Compound  Space group  Case  Theory  Remark  Result  expt.
GeN8Si5  Pm  In atom occupying a Si lattice site (InSi) (site 5 of 5), 1 out of 15  PBE  -  a-axis lattice constant 7.874 Å; lattice parameter b 2.998 Å; cell length c 7.848 Å; mean distance between the dopant and its 4 nearest neighbours 2.040 Å; per-atom volume change ΔV/V_0 3.222 %  -
MgNi2O4  I41/a  -  PBE  -  a-axis lattice constant 5.919 Å; cell length c 8.157 Å  -
CdO2Zn  P3m1  N atom occupying an O lattice site (NO) (next to 1 Cd and 3 Zn), 5.56% N-doped  PBE  -  a-axis lattice constant 3.446 Å; cell length c 5.661 Å; mean distance between the dopant and its 4 nearest neighbours 2.071 Å; per-atom volume change ΔV/V_0 -0.061 %  -
tantalum digermanide (TaGe2)  P6222  Zn atom occupying a Ge lattice site (ZnGe), 16.7% Zn-doped  PBEsol  -  a-axis lattice constant 4.914 Å; cell length c 6.782 Å; mean distance between the dopant and its 10 nearest neighbours 2.769 Å; per-atom volume change ΔV/V_0 -0.490 %  -
C2HfTa  P4/mmm  -  r²SCAN  -  a-axis lattice constant 3.213 Å; cell length c 4.537 Å  -
calcium diantimonide (CaSb2)  P21/m  -  PBE  -  a-axis lattice constant 4.671 Å; lattice parameter b 4.296 Å; cell length c 8.857 Å; ρ_calc 5.478 g/cc; mean distance to the closest neighbouring atom 3.107 Å; lattice angle β of the conventional cell 104.7 deg  a = 4.74, b = 4.18, c = 9.071 Å (monoclinic, 300 K, powder XRD, on the paper's own axes)
CdZnSeTe  R3m  Cu substituting for Cd, 1 in 7  PBEsol  -  a-axis lattice constant 4.255 Å; cell length c 20.95 Å; mean distance between the dopant and its 4 nearest neighbours 2.445 Å; per-atom volume change ΔV/V_0 -2.619 %  -
rutile-type silica  -  F atom occupying an O lattice site (FO), 1 out of 16  r²SCAN  -  a-axis lattice constant 4.257 Å; cell length c 2.698 Å; mean distance between the dopant and its 3 nearest neighbours 1.981 Å; per-atom volume change ΔV/V_0 4.482 %  -
Mg2ScGa3O8  Cm  Ge substituting for Ga (site 3 of 3), 1 in 6  PBE  -  a-axis lattice constant 17.05 Å; lattice parameter b 3.307 Å; cell length c 5.728 Å; mean distance between the dopant and its 5 nearest neighbours 1.892 Å; per-atom volume change ΔV/V_0 1.145 %  -
pyrite-type osmium diselenide  -  -  PBEsol  -  a-axis lattice constant 5.943 Å  a = 5.945 Å (pyrite type)
SeTeZn2  R3m  -  r²SCAN  -  a-axis lattice constant 4.170 Å; cell length c 20.40 Å  -
MoN2W  P3m1  -  PBE  -  a-axis lattice constant 5.738 Å; cell length c 5.728 Å  -
marcasite lithium superoxide  -  -  PBE  -  a-axis lattice constant 4.109 Å; lattice parameter b 4.917 Å; cell length c 2.647 Å  a = 3.992, b = 4.877, c = 2.961 Å (diffraction, on the paper's own axes)
YScN2  C2/m  -  PBEsol  -  a-axis lattice constant 10.95 Å; lattice parameter b 3.304 Å; cell length c 5.739 Å; ρ_calc 5.262 g/cc; mean distance to the closest neighbouring atom 2.283 Å; lattice angle β of the conventional cell 100.1 deg  -
Hf3N6Nb2Zr  P3m1  -  PBE  -  a-axis lattice constant 3.191 Å; cell length c 15.58 Å  -
A15 IrV3  Pm-3n  Fe atom occupying an Ir lattice site (Fe(Ir)), 1 out of 8  LDA  -  a-axis lattice constant 4.681 Å; mean distance between the dopant and its 12 nearest neighbours 2.573 Å; per-atom volume change ΔV/V_0 -1.061 %  -
Mo2SSe3  P3m1  Sb atom occupying a S lattice site (SbS) (site 2 of 2), 1 out of 6  PBE+D3(BJ)  -  a-axis lattice constant 3.258 Å; cell length c 25.16 Å; mean distance between the dopant and its 3 nearest neighbours 2.727 Å; per-atom volume change ΔV/V_0 1.016 %  -
CuNbO3  R-3c  -  PBEsol  -  a-axis lattice constant 5.148 Å; cell length c 14.26 Å  -
Al8Mo3  C2/m  In atom occupying an Al lattice site (InAl) (site 1 of 4), 1 out of 24  r²SCAN  -  a-axis lattice constant 9.228 Å; lattice parameter b 3.640 Å; cell length c 10.07 Å; mean distance between the dopant and its 12 nearest neighbours 2.825 Å; per-atom volume change ΔV/V_0 1.345 %  -
HfSe2Te2Zr  P3m1  -  r2SCAN+D3(BJ)  -  a-axis lattice constant 3.875 Å; cell length c 12.99 Å  -
IMoP  P63mc  Se atom occupying an I lattice site (SeI), 25% Se-doped  PBE+D3(BJ)  -  a-axis lattice constant 3.314 Å; cell length c 12.25 Å; mean distance between the dopant and its 3 nearest neighbours 2.549 Å; per-atom volume change ΔV/V_0 -2.340 %  -
Fe2NiPt  Pmmm  -  PBEsol  -  a-axis lattice constant 2.613 Å; lattice parameter b 3.614 Å; cell length c 5.151 Å; ρ_calc 12.48 g/cc; mean distance to the closest neighbouring atom 2.481 Å; shortest interatomic contact 2.407 Å  -
barium titanate (BaTiO3)  Pm-3m  -  LDA  -  a-axis lattice constant 3.939 Å; ρ_calc 6.333 g/cc; mean distance to the closest neighbouring atom 2.133 Å; mean bond length at the Ba site for 12-fold coordination 2.786 Å  a = 4 Å (cubic perovskite), density = 6 g/cm³ (cubic perovskite, approximate)
AuCoHf2Sn2  R3m  Pt atom occupying a Co lattice site (PtCo), 1 out of 4  PBEsol  -  a-axis lattice constant 4.417 Å; cell length c 21.62 Å; mean distance between the dopant and its 8 nearest neighbours 2.720 Å; per-atom volume change ΔV/V_0 1.895 %  -
Mo2SSe2Te  -  Sn atom occupying a Mo lattice site (SnMo) (next to 2 Mo, 2 S, 3 Se and 1 Te) in a sheet, 1 out of 12  PBE  -  a-axis lattice constant 6.741 Å; lattice parameter b 7.000 Å; thickness t measured between outermost atomic centres 3.778 Å; mean distance between the dopant and its 8 nearest neighbours 2.914 Å; change in the in-plane area per atom 4.095 %  -
GeSc2Te4  I-4m2  Sn atom occupying a Sc lattice site (SnSc) (site 2 of 2), 1 out of 10  PBE  doubtful: the cells may differ in a second way, such as a distortion that only some of them made, so their differences needn't come from the stated change  a-axis lattice constant 5.936 Å; cell length c 11.88 Å; per-atom volume change ΔV/V_0 1.634 %  -
CHfN2Zr2  P-3m1  -  PBEsol  -  a-axis lattice constant 3.238 Å; cell length c 7.925 Å  -
Li3Te3Tl  Pm-3m  Hg atom occupying a Tl lattice site (HgTl), 1 out of 4  r²SCAN  -  a-axis lattice constant 5.966 Å; mean distance between the dopant and its 6 nearest neighbours 2.925 Å; per-atom volume change ΔV/V_0 -1.577 %  -
CoPtAl2  P4/mmm  -  PBE  -  a-axis lattice constant 2.999 Å; cell length c 5.885 Å  -
Co5Fe3Pt2  P4/mmm  -  PBE  -  a-axis lattice constant 2.801 Å; cell length c 15.68 Å  -
MoN5W4  Amm2  -  r²SCAN  -  a-axis lattice constant 2.881 Å; lattice parameter b 2.852 Å; cell length c 24.74 Å  -
Heusler ScCu2In  Fm-3m  Mn substituting for Cu, 1 in 16  PBEsol  -  a-axis lattice constant 6.326 Å; mean distance between the dopant and its 8 nearest neighbours 2.765 Å; per-atom volume change ΔV/V_0 0.462 %  -